Computed values

Mo8Pd (I4/mmm) was studied in PBEsol, where its lowest optical phonon at the zone centre (negative if imaginary) equals 80.42 cm⁻¹.

GeTa<sub>3</sub>C<sub>3</sub>Sn (Amm2, No. 38) was studied in HSE06, where its density of states within about 0.2 eV of the Fermi level equals 0.289 states/eV per atom.

Within PBEsol, HfMoGe (Pnma, No. 62) (+3% biaxial strain in the (100) plane) (remark: without LO-TO splitting) is found to have a highest zone-center phonon frequency of 282 cm⁻¹.

HfMoZrCN<sub>2</sub> (Cmcm, No. 63) was studied in PBEsol, where its bulk modulus equals 282 GPa.

Zr8CN (Fm-3m) was studied in LDA, where its density of states within about 0.2 eV of the Fermi level equals 1.007 states/eV per atom.

Within HSE06, SrAg<sub>2</sub>Ge<sub>2</sub> (I4/mmm, No. 139) (on the lattice of SrNi2Ge2) is found to have a calculated band gap of 0.00 eV.

AgNi4Sn (F-43m) was studied in TM, where its density of states within about 0.2 eV of the Fermi level equals 1.051 states/eV per atom.

Within r2SCAN, CdTa<sub>2</sub>O<sub>6</sub> (Imm2, No. 44) is found to have a static dielectric constant of 127.2.

Within MACE-MPA-0 (machine-learned potential), NiFe3 (Pmmm) (remark: doubtful: it relaxed to a cell whose proportions differ from the given one's by over 8%; without LO-TO splitting) is found to have a highest zone-center phonon frequency of 205 cm⁻¹.

Within GFN1-xTB (tight binding), Ge<sub>2</sub>Si (Imm2, No. 44) is found to have a volume of 23.5 Å³ per atom.

Within PET-OMAD-S (machine-learned potential), ordered Ga<sub>0.5</sub>Al<sub>0.5</sub>As<sub>0.5</sub>Sb<sub>0.5</sub> (P3m1, No. 156) is found to have an elastic constant C44 of 25.36 GPa, a Poisson's ratio (Hill average) of 0.272, a Vickers hardness (empirical estimate) of 4.509 GPa, a longitudinal speed of sound in a polycrystal of 4.476 km/s, a transverse speed of sound in a polycrystal of 2.506 km/s and an elastic Debye temperature of 281.7 K.

Experiment gives Cu2HgGeS4 (I-42m) a volume of 19.84 Å³/atom (diffraction). stannite-type Cu<sub>2</sub>HgGeS<sub>4</sub> was studied in HSE12s, where its volume equals 20.3 Å³ per atom.

YAu<sub>4</sub>Ag<sub>2</sub> (I4/mmm, No. 139) was studied in PET-MAD-S 1.6 (machine-learned potential), where its volume equals 19.5 Å³ per atom.

L12 FePd<sub>3</sub> was studied in OFR2, where its volume equals 14.1 Å³ per atom.

LaGaZn (C2/m, No. 12) was studied in PBEsol, where its density of states within about 0.2 eV of the Fermi level equals 0.499 states/eV per atom, its shear modulus (Hill average) equals 42.89 GPa, its Young's modulus (Hill average) equals 104.7 GPa, its Drude plasma energy (mean over directions) equals 2.485 eV, its resistivity times mean free path, ρλ (mean over directions) equals 31.95 10⁻¹⁶ Ω m² and its Poisson's ratio (Hill average) equals 0.221.

NbNi (P2<sub>1</sub>/m, No. 11) was studied in PBEsol, where its bulk modulus equals 210 GPa.

Within PBEsol, NiAgIn<sub>4</sub> (P4/mmm, No. 123) (at 1.5 GPa) (remark: without LO-TO splitting) is found to have a highest zone-center phonon frequency of 198 cm⁻¹.

Li<sub>2</sub>ScTlS<sub>2</sub>Se<sub>2</sub> (P1, No. 1) was studied in DD-r²SCANH, where its calculated smallest direct gap equals 3.350 eV.

Sr7CaP4 (R3m) was studied in rVV10, where its volume equals 40.7 Å³ per atom.

Within SCAN+rVV10, RbCdBiI<sub>6</sub> (P312, No. 149) is found to have a volume of 45.5 Å³ per atom.

Experimentally, unstrained BP (zinc blende, F-43m) has a band gap of 2.0 eV. zinc-blende BP (F-43m, No. 216) (+2% uniaxial strain along [110]) was studied in r2SCAN, where its calculated band gap equals 1.18 eV.

Ba<sub>3</sub>In<sub>2</sub>O<sub>6</sub> (I4/mmm, No. 139) (+2% biaxial strain in the (110) plane, other dimensions held) was studied in r2SCAN, where its energy relative to the unstrained cell equals 9.746 meV/atom and its mean in-plane stress, positive in tension equals 4.282 GPa.

Within r2SCAN, CsRbBr2 (P-6m2) (1 + 1 superlattice) is found to have a density of 3.498 g/cm³, a mean distance to the nearest neighbour of 3.531 Å, a lattice constant a of 4.876 Å, a lattice constant c of 8.719 Å, a mean distance from Cs to its 6 nearest neighbours of 3.622 Å and a mean distance from Rb to its 6 nearest neighbours of 3.501 Å.

In experiments on MoIr (Pmma), the volume is 14.64 Å³/atom (diffraction). Within r²SCAN+rVV10, MoIr (P4/mmm, No. 123) is found to have a volume of 14.7 Å³ per atom.

Within r2SCAN, MgNb<sub>2</sub>Ni<sub>3</sub> (P4/mmm, No. 123) (+0.8% biaxial strain in the (001) plane) is found to have a strain normal to the (001) plane of -0.832 %.

MgYAu<sub>2</sub>Ga<sub>2</sub> (P-3m1, No. 164) was studied in r2SCAN, where its formation energy equals -0.69 eV per atom.

Within AM05, BaMgAg<sub>2</sub> (R-3m, No. 166) (remark: without LO-TO splitting) is found to have a highest zone-center phonon frequency of 250 cm⁻¹.

Within PBEsol, FeBe<sub>3</sub> (P4/mmm, No. 123) (+0.8% uniaxial strain along [110]) (remark: not the ground state) is found to have a mean transverse strain of -0.170 %.

SrGeF<sub>6</sub> (Fm-3m, No. 225) was studied in PBEsol (remark: without LO-TO splitting), where its highest zone-center phonon frequency equals 635 cm⁻¹.

Pb<sub>3</sub>SrTa<sub>2</sub>O<sub>9</sub> (P6<sub>3</sub>/m, No. 176) was studied in PBEsol, where its formation energy equals -2.23 eV per atom.

Ga3Al2AsSb4 (Imm2) (+1.5% uniaxial strain along [010]) was studied in PBEsol (remark: without LO-TO splitting), where its highest zone-center phonon frequency equals 335 cm⁻¹.

SrAl<sub>2</sub>P<sub>2</sub> (R-3m, No. 166) was studied in PBEsol, where its elastic constant C44 equals 42.13 GPa, its Poisson's ratio (Hill average) equals 0.235, its longitudinal speed of sound in a polycrystal equals 6.441 km/s, its transverse speed of sound in a polycrystal equals 3.793 km/s and its elastic Debye temperature equals 444.1 K.